DFT results

1. orthorhombic tungsten monophosphide, (100) surface plane, 8.5 Å thick layer: PBEsol D(E) averaged from about 0.2 eV below to about 0.2 eV above EF 0.539 states/eV per atom
2. TiTaAl4 [Amm2], (010) surface, 5.8 Å film: PBEsol average nearest-neighbor distance 2.737 Å, slab thickness d between the centres of the outermost atoms 4.109 Å, min. internuclear distance 2.673 Å
3. Ti2GeO6 [C222]: revPBE formation energy -2.4 eV per atom
4. GeSb2SeTe3 [R3m], 2D form, 1 ML: LDA (remark: doubtful) CBM depth below vacuum 4.4 eV
5. MgVCrO4 [Imma], neutral Mg-site vacancy (v(Mg)), 28-atom supercell: optB88-vdW net magnetic moment of the simulation cell (spin only) 6 Bohr magnetons, maximum site-projected spin moment 2.667 Bohr magnetons
6. BaSeS [Cc]: PET-OMat-S (machine-learned potential) formation energy -1.4 eV per atom
7. YCo3B2 [P6/mmm]: MACE-MPA-0 (machine-learned potential) atomic volume 11 Å^3/atom; vs experiment: volume 11.11 Å³/atom (diffraction)
8. S [P3121]: PBE cell length a 5.137 Å, cell parameter along the c axis 4.407 Å
9. ZnInAlS4 [R3m], (11-20) surface plane, 7.9 Å thick layer: PBE specific surface energy 0.3 J m-2
10. TiCrN2 [P4/mmm]: PBE (remark: doubtful: it includes the strain energy of another functional's geometry) formation energy -1.2 eV per atom
11. Ta2Te [P4/nmm], sheet, 1 layer: rev-vdW-DF2 formation energy -0.1 eV per atom
12. HfZr2N3 [P-3m1], (10-10) surface plane, 5.5 Å thick layer: PET-OMat-S (machine-learned potential) specific surface energy 2.3 J m-2
13. Ga3AlN4 [Cm], (010) surface, 7.9 Å film: PBEsol average nearest-neighbor distance 1.875 Å, slab thickness d between the centres of the outermost atoms 6.438 Å, min. internuclear distance 1.793 Å
14. TiTa2NbO8 [Imm2], (010) surface plane, 10.3 Å thick layer: PBEsol WF 3.8 eV
15. TiCoNiSi6 [I4mm], (100) surface, 3.7 Å film: PET-OMat-S (machine-learned potential) specific surface energy 1.4 J m-2
16. MgTiAgTl [F-43m], (110) surface plane, 12.0 Å thick layer: PBE average nearest-neighbor distance 2.863 Å, slab thickness d between the centres of the outermost atoms 10.58 Å, min. internuclear distance 2.766 Å
17. Sc4InN5 [I4/m], (100) surface, 3.6 Å film: PET-OMAD-S (machine-learned potential) specific surface energy 1.5 J m-2
18. Na2In3Sn2Pb [Pmmm]: PBE formation energy -0.1 eV per atom
19. cubic rubidium trifluorocadmate, neutral F-site vacancy (VF), 40-atom supercell, referenced to the pure elements: r²SCAN E_form 5.4 eV
20. GaAl2Sb3 [P3m1], neutral Sb vacancy (next to 3 Al and 1 Ga), 24-atom cell: PBE (remark: doubtful) net magnetic moment of the simulation cell (spin only) 0.189 Bohr magnetons, maximum site-projected spin moment 0.010 Bohr magnetons
21. ordered CoGa0.5Al0.5 [P4/mmm]: LDA (remark: doubtful: it includes the strain energy of another functional's geometry) formation energy -0.5 eV per atom
22. In2GaAlAs4 [Pmm2]: PBEsol theoretical occupied-unoccupied gap 0.000 eV
23. lutetium nickel borocarbide (LuNi2B2C) [I4/mmm], (100) surface plane, 5.1 Å thick layer: PBEsol D(E) averaged from about 0.2 eV below to about 0.2 eV above EF 0.521 states/eV per atom
24. Ga2SeS [R3m], sheet, 3 layers: HSE06@PBE theoretical band-gap energy 2.0 eV